First-principles data

[vdW-DF-cx] TiO2-II (space group Pbcn, orthorhombic) (remark: doubtful): electron band mass = 2.07 mₑ [observed: TiO2 (anatase, I41/amd): electron mass 1 m_e (single crystal)]
[GGA-PBE] ZnHfP2 (space group R3m, rhombohedral), at 2 GPa: frequency of the lowest Γ-point optical mode (negative values denote imaginary frequencies) = 42.90 1/cm
[GGA-PBE] La2Co2Sn (space group Cmce, orthorhombic): computed k-mesh bandgap (can be wider than the actual bandgap, values under 0.1 eV given as 0) = 0.00 eV
[GGA-PBE] Ba2SrTi3O9 (space group Cmmm, orthorhombic), -0.75% uniaxial strain along [001]: longest Ti bond length in the first coordination shell = 2.022 Å, strain averaged over the two transverse directions = 0.197 %
[vdW-DF2] HgPbSe2 (space group P4/mmm, tetragonal), on the lattice of HgPbS2: density of states within about 0.2 eV of the Fermi energy = 0.255 states/eV per atom, average v_F = 5.752 10⁵ m/s
[PBE+D3] Bi3SbSeTe5 (space group Cm, monoclinic), +2% biaxial strain in the (100) plane: strain-induced change in total energy = 5.728 meV atom⁻¹, direction-averaged in-plane stress σ_ip (positive for tension) = 1.356 GPa
[GGA-PBEsol] EuZn2Ge2 (space group P4/nmm, tetragonal), +4.5% biaxial strain in the (110) plane: lattice parameter along the a axis = 4.298 Å, lattice parameter c = 10.88 Å, theoretical density = 7.094 g/cm3, mean distance to the closest neighbouring atom = 2.676 Å, d_min(Eu–first shell) = 3.176 Å, longest Eu bond length in the first coordination shell = 3.467 Å [observed: unstrained EuZn2Ge2 (P4/nmm): a = 4.309, c = 10.793 Å (single crystal, single-crystal X-ray diffraction)]
[PBE+D3(BJ)-ATM] InGaAl2N4 (space group P-6m2, hexagonal), at 2 GPa: computed direct gap E_g,dir = 1.792 eV
[MACE-MPA-0 (machine-learned potential)] Pt3NiGeSi3 (space group Pm, monoclinic): frequency of the lowest Γ-point optical mode (negative values denote imaginary frequencies) = 48.93 1/cm
[MACE-MPA-0 (machine-learned potential)] WNb6 (space group Fmmm), +1.2% uniaxial strain along [100]: strain-induced change in total energy = 1.701 meV atom⁻¹, uniaxial stress (tension positive) = 2.534 GPa
[GGA-PBE] HfSiO4 (space group F-43m), on the lattice of TiSiO4: static ε_r = 3.9 [observed: unstrained HfSiO4 (amorphous): static permittivity 11]
[DFT-LDA] Sn2VS4Se2, two-dimensional structure (remark: doubtful): electron work function = 6.04 eV